When rosiaite (lead metaantimonate) is calculated with DFT (LDA), the mean electron effective mass is 0.41 electron masses.

We ran PBEsol+DMFT on Fe3PtPdNi7 (Pmmm, no. 47) and found that its largest lasting moment of a d shell in the paramagnet is 2.685 μB and its largest instantaneous moment of a d shell is 2.862 μB.

When C9H11NS3 (P1, no. 1) is calculated with HSE06+D3, the volume is 11.5 Å³ per atom.

We ran DFT-PBEsol on ordered Hf0.75Zr0.25Ru (Pmmm, no. 47) and found that its volume is 16.6 Å³ per atom.

When MnCoP2 (P4/mmm) (at 6 GPa) is calculated with SCAN, the density of states within about 0.4 eV of the Fermi level is 0.709 states/eV per atom.

When Mg2Pt9Ru (P4/mmm) is calculated with DFT-r2SCAN, the lattice constant a is 3.914 Å, the lattice constant c is 11.80 Å, the density is 17.51 g/cm³ and the mean distance to the nearest neighbour is 2.753 Å.

When Zn2GaMg (Pmma, no. 51) (uniaxially strained by +2% along [001]) is calculated with HSE12s+SOC, the density of states within about 0.2 eV of the Fermi level is 0.276 states/eV per atom.

We ran SOGGA11-X on stannite Cu2CdSiTe4 (I-42m) (-1.5% biaxial strain in the (100) plane) and found that its theoretical band gap is 2.92 eV.

When thallium lead iodide (Cmcm, no. 63) is calculated with LAK, the mean electron effective mass is 0.40 electron masses.

When Zr5SnN8 (F-43m, no. 216) is calculated with DFT-r2SCAN, the bulk modulus is 210 GPa.

We ran DFT-PBEsol on BeHg5Te6 (P3m1) and found that its formation energy is -0.14 eV per atom.

When GeBi2Te4 (R-3m) is measured, the volume is 29.61 Å³/atom (diffraction). When GeBi2Te4 (R-3m, no. 166) (R-3m site ordering, fraction of unlike pairs = 40%) is calculated with r2SCAN+rVV10, the volume is 32.6 Å³ per atom.

We ran DFT-PBEsol on Rb3NaAu2Sb2 (Pm) and found that its bulk modulus is 18 GPa.

When ordered Mg0.5Zn0.25Cd0.25O (P-1, no. 2) is calculated with rev-vdW-DF2 (remark: doubtful: it includes the strain energy of another functional's geometry), the formation energy is -2.09 eV per atom.

We ran DFT-r2SCAN on Y2InGaAl3Sb7 (Cm) and found that its density is 4.983 g/cm³, its mean distance to the nearest neighbour is 2.721 Å, its lattice constant a is 20.85 Å, its lattice constant b is 4.470 Å, its lattice constant c is 9.903 Å and its β of the conventional cell is 110.7 °.

When MgCdBe2Te4 (P3m1) is calculated with DFT-PBEsol (remark: doubtful), the mean electron effective mass is 0.18 electron masses.

We ran r2SCAN+D3(BJ) on W3SSe5 (Cm, no. 8) and found that its formation energy is -0.67 eV per atom.

When BeZnPb2As4 (Ama2) is calculated with DFT-r2SCAN, the volume is 25.0 Å³ per atom.

We ran TM on Mo2VSnSe8 (P3m1, no. 156) and found that its density of states within about 0.4 eV of the Fermi level is 0.589 states/eV per atom, its spin polarisation near the Fermi level is 23.96 % and its largest spin moment on one atom is 1.278 μB.

When CuAgC4N6 (Amm2) (+1% biaxial strain in the (001) plane) is calculated with DFT-r2SCAN, the lattice constant a is 32.19 Å, the lattice constant b is 3.525 Å, the lattice constant c is 5.901 Å, the density is 3.011 g/cm³, the mean distance to the nearest neighbour is 1.313 Å and the shortest distance from Ag to its first shell of neighbours is 2.034 Å.

We ran PET-OMat-S (machine-learned potential) on Sr2Cr3O5 (Cmmm) and found that its bulk modulus is 94 GPa.

We ran PET-OMat-S (machine-learned potential) on Ni3AuIn2 (P6/mmm, no. 191) (biaxial ε∥ = -2.4%, (0001) plane) and found that its energy relative to the unstrained cell is 14.93 meV/atom and its mean in-plane stress, positive in tension is -6.244 GPa.

We ran SCAN+rVV10 on MgRuAgIn (P-42m) (remark: doubtful: it includes the strain energy of another functional's geometry) and found that its formation energy is -0.10 eV per atom.

We ran r2SCAN+rVV10 on C6H2F4O2 (P21/c, no. 14) (at 1 GPa) and found that its volume is 9.6 Å³ per atom.

We ran rSCAN on ordered Al0.4Ga0.6P0.8As0.2 (R3m, no. 160) (remark: doubtful: it includes the strain energy of another functional's geometry) and found that its formation energy is -0.59 eV per atom.

We ran SevenNet-0 (machine-learned potential) on TaRuCo2 (I4/mmm, no. 139) and found that its formation energy is -0.18 eV per atom.

When ordered Ge0.5Sn0.5Te (P4/mmm, no. 123) is calculated with revTPSS, the reflectance at 589 nm is 73.08 %, the refractive index at 589 nm is 3.520, the extinction coefficient at 589 nm is 5.646, the refractive index at 193 nm is 1.397 and the extinction coefficient at 193 nm is 2.253.

When C12H10Cl2HgN2O4 (P-1) (at 1.5 GPa) is calculated with HSE12 (remark: doubtful), the hole mass (harmonic mean over directions) is 1.686 m_e.

When GeHfO3 (Pm-3m) (at 12 GPa) is calculated with PET-OMAD-S (machine-learned potential), the volume is 12.6 Å³ per atom.

When U2OsC2 (I4/mmm) (+1.2% biaxial strain in the (001) plane) is calculated with DFT-PBEsol, the net magnetic moment is 0.02 μB per atom.

When SrMn2Te3 (P-3m1, no. 164) is calculated with DFT (LDA) (remark: not the ground state; doubtful: it includes the strain energy of another functional's geometry), the formation energy is -0.22 eV per atom.

When C12H4Cl4S4 (P21/c, no. 14) is calculated with DFT (LDA) (remark: doubtful), the mean electron effective mass is 8.92 electron masses.